First-principles data

NiPt₃ [P4/mmm, no. 123] was studied in RPA@PBEsol (remark: not the ground state; doubtful: it includes the strain energy of another functional's geometry), where its E_f equals -0.06 eV per atom.

Within SevenNet-l3i5 (machine-learned potential), SrSnSb₂O₈ [C2/m, no. 12] is found to have an E_f of -1.60 eV per atom.

Within SCAN+rVV10, PS2 [P-3m1] is found to have an E_f of -0.08 eV per atom.

Ba₄CoNi₃Ga₈ [Cm, no. 8] was studied in SevenNet-l3i5 (machine-learned potential), where its E_f equals -0.44 eV per atom.

YLu₂Au₃ [P4/mmm, no. 123] was studied in r2SCAN meta-GGA, where its E_f equals -0.94 eV per atom.

MnGeSe₄ [P2/m, no. 10] (in the ferromagnetic phase) was studied in rev-vdW-DF2, where its E_f equals -0.30 eV per atom.

CdI2-type silicon disulfide was studied in PET-MAD-S 1.6 (machine-learned potential) (remark: doubtful: it includes the strain energy of another functional's geometry), where its E_f equals -0.65 eV per atom. In experiments on SiS2 (Ibam), the formation enthalpy is -250 kJ/mol (298 K, thermochemical tables).

SrPb2Te3 [P-3m1] was studied in PET-OMAD-S (machine-learned potential), where its E_f equals -0.81 eV per atom.

ordered Mg₀.₂₅Hg₀.₇₅Se [C2/m, no. 12] was studied in WC (remark: doubtful: it includes the strain energy of another functional's geometry), where its E_f equals -0.47 eV per atom.

Within SevenNet-0 (machine-learned potential), Cr₂WCo₅ [Cmmm, no. 65] is found to have an E_f of 0.00 eV per atom.

Sn₂GeCdSe₄ [Pm, no. 6] was studied in rVV10, where its E_f equals -0.41 eV per atom.

Within RPA@r2SCAN, MgHfCu₄ [F4̄3m, no. 216] is found to have an E_f of -0.11 eV per atom.